Computed values

With LDA, we obtain for Al₂BAs₃ [I4̄m2] (under biaxial strain of +1.5% in the (001) plane, other dimensions fixed) a calculated direct band gap of 0.873 eV.

Calculations on 2H-WSe₂ with MS-PBEl yield a calculated direct band gap of 1.510 eV. In the lab, it shows a smallest direct gap of 1.78 eV (2H, single crystal, 117 K, A exciton series limit, n = 2 to 5, thickness above 200 nm, exciton absorption series).

Calculations on GeSiCSn [Cc] (under 5 GPa pressure) with HISS yield a calculated direct band gap of 0.716 eV.

Calculations on C₄Te₆ [P2₁/c] with DSH yield a calculated direct band gap of 1.041 eV.

Calculations on Zn₂As₂O₇ [C2/m] with evGW0@r²SCAN yield a calculated direct band gap of 5.331 eV.

Calculations on MgHg7SSe7 [P3m1] (on the lattice of MgCd7SSe7) with HSE06 yield a calculated direct band gap of 0.163 eV.

Calculations on AlBN₂ [P4̄m2] (-0.75% (110) biaxial strain) with HSE06 yield a calculated direct band gap of 4.383 eV.

With r2SCAN, we obtain for WMgS₄ [C2/c] a calculated direct band gap of 0.903 eV.

With LDA, we obtain for AlInPAs [Pmm2] (uniaxial strain ε = +0.75% along [001]) a calculated direct band gap of 0.855 eV.

Calculations on MgCd₄Te₅ [I4̄m2] with DD-RSH-CAM yield a calculated direct band gap of 2.116 eV.

With PBE0, we obtain for Ta₂O₅ [Pmmn] (under 20 GPa pressure) a calculated direct band gap of 5.024 eV. In experiments on Ta2O5 (Amm2) at ambient pressure, the band gap is 4.0 eV (powder, diffuse reflectance).

Calculations on YFrSe₂ [R3̄m] with HSE06 yield a calculated direct band gap of 3.037 eV and a hole effective mass (harmonic mean over directions) of 0.492 m_e.

Calculations on monoclinic Cu2SiS3 [Cc] (+3% biaxial strain in the (001) plane) with B3LYP yield a calculated direct band gap of 2.722 eV. In the lab, unstrained Cu2SiS3 (Cc) shows a band gap of 2.56 eV (powder).

Calculations on NiBaO₃ [P6₃mc] (uniaxial strain ε = -1.5% along [112̄0]) with PBEsol yield a calculated direct band gap of 1.125 eV.

Calculations on BaSrO₄ [C2/m] with PBEsol+D3(BJ) yield a calculated direct band gap of 2.311 eV.

Calculations on MgZnSi2Sb3P [P1] with DD-r²SCANH yield a calculated direct band gap of 1.375 eV.

With HSE06+D3(BJ), we obtain for tetradymite-type Sb2SeTe2 [R-3m] (+6.75% shear strain between [1-100] and [0001]) (remark: doubtful: the gap is so narrow that the bands may be crossed or inverted) a calculated direct band gap of 0.026 eV. Experiment gives unstrained Sb2SeTe2 (R-3m) a band gap of 0.34 eV (296 K, optical transmission).

Calculations on SnRhV [F4̄3m] with HSE06 yield a calculated direct band gap of 1.696 eV.

With MS1, we obtain for LiNbO3-type TaLiO₃ (uniaxial strain ε = +1.5% along [0001]) a calculated direct band gap of 4.214 eV. As measured, unstrained TaLiO3 (R3c) has a smallest direct gap of 4.9 eV (298 K).

With DD-r²SCANH, we obtain for ZrAg₃LiSe₄ [P4̄3m] a calculated direct band gap of 3.051 eV.

With optB88-vdW, we obtain for AlB₂PAs₂ [Imm2] (under 5 GPa pressure) a calculated direct band gap of 1.419 eV.

Calculations on Sr4Sb2O [I4mm] (-1.2% biaxial strain in the (001) plane) with DD-RSH-CAM yield a calculated direct band gap of 1.903 eV.

Calculations on GaAlIn₂B₂N₆ [P1] (under 4.5 GPa pressure) with HSE06 yield a calculated direct band gap of 3.292 eV.

With DSH, we obtain for AlIn₃Se₆ [Cm] a calculated direct band gap of 1.641 eV.

Calculations on Hg₂SSe [P4̄m2] (keeping the Cd₂SSe lattice) with HSE12 yield a calculated direct band gap of 0.334 eV.

Calculations on AgAlTe2 [Pmn21] (-0.8% biaxial strain in the (100) plane) with SCAN+rVV10 yield a calculated direct band gap of 0.287 eV. When unstrained AgAlTe2 (I-42d) is measured, the band gap is 2.27 eV.

Calculations on NbLiO₂ [P6₃/mmc] (+0.8% (112̄0) biaxial strain) with MN15-L yield a calculated direct band gap of 1.831 eV.

With WC, we obtain for cubic HfO2 [Fm-3m] a calculated direct band gap of 3.692 eV. When HfO2 (phase not stated) is measured, the smallest direct gap is 5.9 eV.

Calculations on Mo₂ZrO₈ [C2/c] (uniaxial strain ε = -2.25% along [001]) with LC-ωPBE yield a calculated direct band gap of 9.987 eV.

Calculations on Al₂InScN₄ [C2/m] with TPSSh yield a calculated direct band gap of 2.883 eV.

With HSE06, we obtain for Pb2MgSnTe4 [R3m] (-1% biaxial strain in the (11-20) plane) a calculated direct band gap of 0.896 eV, a strain energy of 1.598 meV atom⁻¹ and an avg. in-plane stress (+ = tension) of -0.821 GPa.

Calculations on ZnGaInO₄ [R3m] (+1% (101̄0) biaxial strain) with HSE06 yield a calculated direct band gap of 2.860 eV. In experiments on unstrained ZnGaInO4 (R-3m), the band gap is 3.5 eV (single crystal).